With DFT (PBEsol), we obtain for PdSeS (space group P21/c, monoclinic) a volume of 20.2 Å³ per atom.

With MACE-MPA-0 (machine-learned potential), we obtain for LuScGa2O6 (space group P-3m1) a volume of 11.7 Å³ per atom.

With GFN1-xTB (tight binding), we obtain for Si2GeC (space group Ama2, orthorhombic) a volume of 16.6 Å³ per atom.

With SCAN, we obtain for diamond cubic Si (space group Fd-3m) a volume of 20.0 Å³ per atom. Experimentally, it has a volume of 20.02 Å³/atom (300 K, diffraction).

Calculations on orthorhombic calcium chloride (space group Pnnm, orthorhombic) with PET-OMat-S (machine-learned potential) yield a volume of 29.1 Å³ per atom. Experiment gives it a volume of 28.09 Å³/atom (diffraction).

With SCAN, we obtain for ordered Al0.5Ga0.5P (space group P-4m2, tetragonal) a volume of 20.5 Å³ per atom.

With MACE-MPA-0 (machine-learned potential), we obtain for Co2NiSi6 (space group Immm, orthorhombic) a volume of 13.1 Å³ per atom.

With MACE-MPA-0 (machine-learned potential), we obtain for ordered Sn0.5Si0.5O2 (space group P21, monoclinic) a volume of 15.7 Å³ per atom.

Calculations on TaMnSi4 (space group C2/m, monoclinic) with PET-OMat-S (machine-learned potential) yield a volume of 13.3 Å³ per atom.

Calculations on hafnium oxide (HfO2) (space group Pca21, orthorhombic) with MACE-MPA-0 (machine-learned potential) yield a volume of 11.2 Å³ per atom. Measurements on HfO2 (P21/c) find a volume of 11.53 Å³/atom (diffraction).

With PET-MAD-S 1.6 (machine-learned potential), we obtain for ordered Hg0.25Zn0.75Te0.75Se0.25 (space group Cm, monoclinic) a volume of 28.7 Å³ per atom.

With DFT (PBEsol), we obtain for Sc2Ti2O7 (space group C2/m, monoclinic) a volume of 13.0 Å³ per atom.

Calculations on Sc3Hf2ZrFeTe2 (space group Amm2) with DFT (PBE) yield a volume of 21.2 Å³ per atom.

Calculations on MgCd5O6 (space group C2) with DFT (PBEsol) yield a volume of 15.5 Å³ per atom.

Calculations on zirconium oxysulfide (ZrOS) (space group P213, cubic) with MACE-MPA-0 (machine-learned potential) yield a volume of 15.6 Å³ per atom. As measured, it has a volume of 15.40 Å³/atom (diffraction).

Calculations on GaB3Sb4 (space group Pmm2, orthorhombic) with PET-OMat-S (machine-learned potential) yield a volume of 20.9 Å³ per atom.

Calculations on H2NiSO5 (space group C2/c) with DFT (PBE) yield a volume of 9.8 Å³ per atom. Experimentally, it has a volume of 9.53 Å³/atom (diffraction).

With DFT (PBE), we obtain for Cd5HgS3Te3 (space group Pm, monoclinic) a volume of 31.0 Å³ per atom.

Calculations on NiCu4Al5 (space group Cm, monoclinic) with DFT (PBE) yield a volume of 13.9 Å³ per atom.

Calculations on ordered Hf0.5Zr0.25Ti0.25S0.5Se1.5 (space group Cm, monoclinic) with rev-vdW-DF2 yield a volume of 23.5 Å³ per atom.

With DFT (PBE), we obtain for TiNbGe4 (space group Amm2, orthorhombic) a volume of 16.7 Å³ per atom.

Calculations on Nb3VN4 (space group P-6m2, hexagonal) with DFT (PBE) yield a volume of 10.4 Å³ per atom.

Calculations on hcp platinum (space group P63/mmc, hexagonal) with PET-OMat-S (machine-learned potential) yield a volume of 15.7 Å³ per atom. When Pt (Fm-3m) is measured, the volume is 15.08 Å³/atom (diffraction).

With PET-OMat-S (machine-learned potential), we obtain for 3R-calcium disilicide a volume of 22.6 Å³ per atom. Experimentally, CaSi2 (P-3m1) has a volume of 22.25 Å³/atom (diffraction).